DFT results

Compound & Space group & Theory & Result & lab value \\
\hline
CaPt$_{2}$Si$_{2}$ & P4/nmm & DFT-r2SCAN & reflectivity (450 nm) 46 %; reflectivity (550 nm) 61 %; reflectivity (633 nm) 62 %; reflectivity (650 nm) 64 % & - \\
RbMn(CN)3 & P21/c & DFT-r2SCAN & elastic stiffness C46 2.7 GPa & - \\
CmPN$_{3}$ & P2$_{1}$ & DFT-r2SCAN & DFT+SOC formation energy -0.862 eV/atom; density of states at the Fermi level with spin-orbit coupling 0.16 per eV per atom & - \\
CoPO$_{4}$ & Pnma & r²SCAN+U & electron DOS mass m$_{de}$ 11 m0; N$_{c}$ at 300 K 9.3e+20 per cm³; energy offset of the next same-spin conduction band 0.00 eV; hole effective mass m$_{p}$* 6.0 m0; density-of-states mass m$_{d}$* for holes 9.3 m0; 300 K effective density of valence-band states N$_{V}$ 7.1e+20 per cm³ & - \\
RbNaFe$_{2}$Cl$_{8}$ & C2/m & r²SCAN+U+rVV10 & average net Bader charge per Rb atom 0.90 e; average net Bader charge per Na atom 0.89 e; average net Bader charge per Fe atom 1.63 e; average net Bader charge per Cl atom -0.63 e & - \\
Ba$_{3}$DyInS$_{6}$ & R$\bar{3}$c & r²SCAN+rVV10 & effective mass of electrons 0.71 m0 & - \\
MgAl$_{2}$O$_{4}$ & P3m1 & DFT-r2SCAN & elastic shear modulus 109 GPa; Young's modulus of elasticity 276 GPa; ν 0.27; crystal density 3.58 g/cm3; bulk modulus under hydrostatic loading 199 GPa; A^U 0.96 & MgAl2O4 (spinel, Fd-3m): shear modulus 108.5 GPa (298 K), Young's modulus 238 GPa (ceramic, 5% porosity), Poisson's ratio 0.28 (ceramic), density 3.583 g/cm³ (at STP), bulk modulus 196.9 GPa \\
La$_{3}$Pd$_{3}$In$_{2}$Sn & Amm2 & DFT-r2SCAN & orbital-resolved DOS at E$_{F}$ for La 5d (eV⁻¹ per La atom) 0.80; orbital-resolved DOS at E$_{F}$ for La 4f (eV⁻¹ per La atom) 0.11; orbital-resolved DOS at E$_{F}$ for Pd 4d (eV⁻¹ per Pd atom) 0.17; orbital-resolved DOS at E$_{F}$ for In 5s (eV⁻¹ per In atom) 0.036; orbital-resolved DOS at E$_{F}$ for In 5p (eV⁻¹ per In atom) 0.73; orbital-resolved DOS at E$_{F}$ for Sn 5s (eV⁻¹ per Sn atom) 0.025 & - \\
Ba$_{2}$CaReO$_{6}$ & Fm$\bar{3}$m & DFT-r2SCAN & bare conduction-electron plasma energy E$_{p}$ 1.64 eV; lowest plasmon excitation energy 0.95 eV; energy width of the transparent range above the plasmon 2.34 eV; solar-weighted absorptance of an optically thick sample 81 %; visible light transmittance of a 10 nm film 96 %; absorptive part ε$_{2}$ of the interband dielectric function averaged from 800 to 2500 nm 0.17 & - \\
CaPtAu$_{3}$ & Cmcm & DFT-r2SCAN & ρλ product along the least favorable axis 24.1 ×10⁻¹⁶ Ω m² & - \\
Hf$_{3}$Te$_{2}$ & I4/mmm & r²SCAN+rVV10 & lightness in the CIE L*a*b* color space 67; CIELAB red-green coordinate a* -2; colour coordinate b* -3; CIELAB chroma 4 & - \\
La$_{3}$YP$_{4}$ & P2/c & r²SCAN+rVV10 & formation energy from the elements -1.82 eV/atom & - \\
CaAuZn$_{3}$ & I4mm & DFT-r2SCAN & atomic volume 19.1 A^3/atom & - \\
TlPaOBr$_{4}$ & C2/m & r²SCAN + SOC & SOC-induced valence-band spin splitting 0.00 meV; coefficient α of the SOC-induced valence-band spin splitting 0.00 eV Å; spin splitting Δ$_{CB}$ 0.00 meV; spin-splitting parameter α of the conduction band 0.00 eV Å & - \\
NaBiPaS$_{4}$ & Imma & r²SCAN+rVV10 & ΔE$_{hull}$ 80 meV atom⁻¹; atomisation energy per atom 4.54 eV/atom; crystal density 5.01 g/cm3; DFT+SOC formation energy -1.224 eV/atom & - \\
Li$_{2}$SeO$_{4}$·H$_{2}$O & P2$_{1}$ & DFT-r2SCAN & b-axis electron effective mass 0.67 m0; effective electron mass at 19° to the a direction 0.70 m0; electron effective mass along a direction 19° from the reciprocal axis c* 0.80 m0 & - \\
Bi$_{2}$Pd(SeO$_{3}$)$_{4}$ & P2$_{1}$/c & DFT-r2SCAN & computed bandgap 2.31 eV & band gap 2.06 eV (powder, diffuse reflectance absorption edge) \\
Cr$_{2}$TeSe$_{2}$ & Immm & DFT-r2SCAN & imaginary dielectric function ε$_{2}$ (interband only) at 3 eV 11; imaginary dielectric function ε$_{2}$ (interband only) at 5 eV 6.0 & - \\
Pd$_{8}$In$_{2}$Se & P4/mmm & DFT-r2SCAN & imaginary dielectric function ε$_{2}$ (interband only) at 3 eV 9.7; imaginary dielectric function ε$_{2}$ (interband only) at 5 eV 5.5 & - \\
KNa$_{2}$DyCl$_{6}$ & R3 & r²SCAN+rVV10 & formation energy from the elements -2.40 eV/atom & - \\
dissakisite CaLaMgAl$_{2}$Si$_{3}$O$_{12}$(OH) & - & DFT-r2SCAN & average net Bader charge per O atom -1.65 e & - \\
C12H16Cl2CuN4O2 & P-1 & r²SCAN+rVV10 & average net Bader charge per N atom -1.29 e; average net Bader charge per H atom 0.07 e; average net Bader charge per Cu atom 1.06 e; average net Bader charge per C atom 0.55 e; average net Bader charge per O atom -1.16 e; average net Bader charge per Cl atom -0.65 e & - \\
Tl$_{2}$MnF$_{5}$ & P4/mmm & DFT-HSE06 & computed smallest valence-to-conduction band separation at the same k-point 3.94 eV; computed electronic band gap E$_{g}$ with SOC included 3.72 eV & - \\
Y$_{2}$Pt$_{8}$As & Amm2 & DFT-r2SCAN & orbital-resolved DOS at E$_{F}$ for Y 4d (eV⁻¹ per Y atom) 0.30; orbital-resolved DOS at E$_{F}$ for Pt 5d (eV⁻¹ per Pt atom) 0.33; orbital-resolved DOS at E$_{F}$ for As 4s (eV⁻¹ per As atom) 0.047; orbital-resolved DOS at E$_{F}$ for As 4p (eV⁻¹ per As atom) 0.25 & - \\